Within PBE0@PBE, BaCd2P2 (No. 164) is found to have a calculated energy gap of 2.0 eV. In the lab, it shows a band gap of 1.46 eV (powder, photoluminescence).
Within PBE+D3(BJ), a neutral chlorine vacancy (site 3 of 4) in ordered Hf0.5Ti0.5Cl4 (No. 3) (30-atom supercell, elemental reference states) is found to have a ΔEf of 2.3 eV.